DFT results

Crystal  Space group  System  Theory  Remark  Result  measured
Ag2HgGe  F-43m  -  PET-MAD-S 1.6 (machine-learned potential)  without LO-TO splitting  highest phonon wavenumber at q = 0 (without LO–TO splitting) 98 cm^-1  -
PtCo$_{3}$Ge$_{2}$Si$_{2}$  #6  +1% uniaxial deformation along [001]  GGA-PBEsol  -  volume 12.9 Å³ per atom  -
FeAs  #194  -  GGA-PBEsol  -  average DOS within approximately ±0.4 eV of the Fermi level 0.951 states/eV per atom; spin polarization near E$_{F}$ -33.47 %; maximum spin magnetic moment on a single atom 0.887 μB  FeAs (MnP type, Pnma): ordered moment 0.5 μB (for Fe, double-helical spin order)
SnSi$_{6}$Ge$_{7}$  #146  (0001) biaxial strain, ε = +0.8%  GGA-PBEsol  doubtful: the result may have an error that comes from the set-up or the analysis  harmonic average of the effective mass of holes over crystal directions 0.126 m_0  -
Hf$_{2}$ZrO$_{6}$  #164  in the Hf$_{2}$TiO$_{6}$ lattice  GGA-PBE  -  average electron effective mass 0.85 m_0  -
MoTe2  -  sheet  r²SCAN  -  calculated energy gap 1.13 eV  -
WC-type MoP  -  (0001) biaxial strain, ε = +1.2%  optB88-vdW  -  volume 15.1 Å³ per atom  unstrained MoP (P-6m2): volume 14.35 Å³/atom (diffraction)
Ca$_{2}$BiTaO$_{6}$  #123  -  r²SCAN  -  volume 14.9 Å³ per atom  -
HgSnSTe  #123  -  LDA  -  average DOS within approximately ±0.2 eV of the Fermi level 0.375 states/eV per atom; average Fermi velocity 7.074 10⁵ m/s  -
La2CoIn5Ga5  I-4m2  -  r²SCAN  -  average DOS within approximately ±0.4 eV of the Fermi level 0.300 states/eV per atom  -
Mo  -  -  GGA-PBEsol  -  incompressibility 281 GPa  bulk modulus 266 GPa (isothermal, piston-cylinder compression)
RbTl2Bi  Fm-3m  +0.8% biaxial strain in the (001) plane  CHGNet 0.3.0 (machine-learned potential)  -  ΔE vs. the undeformed cell 0.068 meV/atom; mean in-plane stress σ$_{∥}$ (positive = tensile) 0.025 GPa  -
LiPd$_{2}$Mg  #225  -  GGA-PBE  -  theoretical density 6.828 g cm⁻³; nearest-neighbor distance averaged over all atoms 2.681 angstrom; cell parameter a 6.192 angstrom; mean distance between the magnesium site and the 8 closest atoms 2.681 angstrom  -
TaWAl$_{6}$  #123  -  r²SCAN  -  volume 15.3 Å³ per atom  -
Ge$_{2}$ZrTiO$_{8}$  #3  (001) biaxial strain, ε = -1.5%  r²SCAN  -  average electron effective mass 1.60 m_0  -
GaAlN$_{2}$  #156  -  GW (G0W0 from PBEsol)  -  calculated energy gap 4.32 eV  -